Q: What does rev-vdW-DF2 give for a sheet of Hf4NbS10 in C2/m (2 layers)?
A: The density of states within about 0.2 eV of the Fermi level is 0.326 states/eV per atom.

As measured, ErTiSi (P4/nmm) has an ordered moment of 8.4 μB (for Er, give or take 0.5, at 2 K, by neutron diffraction, on a powder).
Task: estimate the HSE result for ErTiSi in P4/nmm.
Answer: density of states within about 0.2 eV of the Fermi level 1.247 states/eV per atom, spin polarisation near the Fermi level -83.23 % and largest spin moment on one atom 2.536 μB